Calculated properties

1. pyrite-type MgSe$_{2}$ (Pa$\bar{3}$, cubic), temperature: 900, bands: hse06, carriers: holes, doping: 19: r2SCAN's bands fitted to HSE06's (with spin-orbit coupling) E$_{CBM}$ − E$_{VBM}$ of the bands used (HSE06+SOC) 2.64 eV
2. Zn$_{2}$TaN$_{3}$ (Cmc2$_{1}$, orthorhombic), temperature: 900, carriers: electrons, doping: 19: r2SCAN meta-GGA best-to-worst-axis S²σ ratio at 900 K from AMSET, at the electron concentration that maximizes the best-axis S²σ 9.7, peak n-type ZT at 900 K with an assumed lattice thermal conductivity 0.39, electron DP constant 1.1 eV, ε$_{∞}$ used in AMSET 6.4, static dielectric constant used in AMSET 12.1, effective polar phonon energy 69 meV
3. Ga$_{2}$BiSb (I$\bar{4}$2d, tetragonal): DFT (PBEsol) shear modulus of elasticity 26 GPa, elastic modulus 65 GPa
4. wurtzite-derived BeSiN$_{2}$: Boltzmann equation in r2SCAN coherence fraction κ$_{C}$/(κ$_{P}$ + κ$_{C}$) at room temperature from r2SCAN BTE calculations 0.17 %, κ$_{L}$ anisotropy (max/min) at room temperature from the r²SCAN phonon BTE 1.04, r2SCAN BTE phonon thermal conductivity κ$_{ph}$ in the direction of poorest heat conduction at room temperature 140.96 W/(m·K), r2SCAN Boltzmann-equation mean phonon linewidth relative to frequency at room temperature 0.16 %, mean κ$_{lat}$ at room temperature obtained by solving the phonon Boltzmann equation with r2SCAN force constants 144.53 W/(m·K)
5. AgBiTe$_{2}$ (R$\bar{3}$m, rhombohedral): r2SCAN meta-GGA shear modulus of elasticity 19 GPa, elastic modulus 51 GPa
6. half-Heusler ScNiBi: r2SCAN+rVV10 bulk modulus 103 GPa
7. Zn$_{2}$Te$_{3}$O$_{8}$ (C2/c, monoclinic): r2SCAN meta-GGA average volume per atom 14.8 Å3/atom [experiment: volume = 14.82 Å³/atom (diffraction)]
8. Ge$_{2}$Te$_{3}$ (C2, monoclinic): r2SCAN+rVV10 formation energy from the elements -0.03 eV atom⁻¹
9. Rb$_{2}$Ce$_{3}$O$_{6}$ (C2/m, monoclinic): r2SCAN meta-GGA shear modulus of elasticity 30 GPa, elastic modulus 76 GPa
10. BaLaGa3O7 (Cmm2): r2SCAN meta-GGA ion-clamped dielectric constant 3.46, lowest zone-centre optical mode frequency 53 1/cm, highest optical phonon frequency for q → 0 including the nonanalytic term 824 1/cm, average frequency ω$_{avg}$ of the polar lattice vibrations 158 1/cm
11. SrHfS$_{3}$ (Pnma, orthorhombic): G₀W₀@r2SCAN onset energy of fast electron-initiated impact ionization (G0W0) 7.07 eV, calculated E$_{g}$ (G0W0, as used in the ionization rates) 1.65 eV, onset energy of fast impact ionization for holes (G0W0) 4.7 eV, one-shot GW lifetime of electrons 15 eV above the bottom of the conduction band 0.65 fs
12. ZrZn (Pm$\bar{3}$m, cubic): r2SCAN meta-GGA mass density 7.08 g/cm3, ΔE vs. competing phases -30 meV atom⁻¹, cohesive energy of the solid 3.89 eV atom⁻¹, DOS at E$_{F}$ 0.16 per eV per atom
13. La$_{6}$TbTe$_{8}$ (Fm$\bar{3}$m, cubic): r2SCAN meta-GGA average volume per atom 35.9 Å3/atom
14. Ba$_{2}$GeAs$_{2}$ (P2$_{1}$/c, monoclinic): r2SCAN+rVV10 a-axis lattice thermal conductivity at room temperature (r2SCAN, phonon BTE) 1.68 W/(m·K), r2SCAN lattice thermal conductivity κ$_{L}$ in the b direction at room temperature from the phonon Boltzmann equation 1.79 W/(m·K), c-axis κ$_{lat}$ at room temperature from first-principles Boltzmann transport (r²SCAN) 1.78 W/(m·K), Λ$_{50}$ at room temperature (phonon BTE, r2SCAN) 29.2 nm, isotope-pure κ$_{ph}$ at room temperature, averaged over directions (BTE, r2SCAN) 1.78 W/(m·K), proportion of heat-carrying phonon scattering due to four-phonon interactions in an r2SCAN BTE calculation at room temperature 5.2 %
15. ordered Sr$_{0.5}$Ca$_{0.5}$O$_{2}$(10$\bar{1}$) slab (C2, monoclinic): r2SCAN meta-GGA γ$_{surf}$ 0.51 J/m^2
16. SrMg2Ga2N4 (Cm): Boltzmann equation in the hybrid HSE06 relative coherence contribution to the lattice thermal conductivity at room temperature (BTE, HSE06) 1.98 %, HSE06 anisotropy ratio (max/min) of the lattice thermal conductivity at room temperature 2, phonon thermal conductivity κ$_{ph}$ at room temperature in the direction of poorest heat conduction, calculated with HSE06 6.56 W/(m·K), average frequency-normalised phonon broadening at room temperature at the HSE06 level 1.2 %, orientationally averaged κ$_{ph}$ at room temperature from the BTE with HSE06 force constants 8.95 W/(m·K)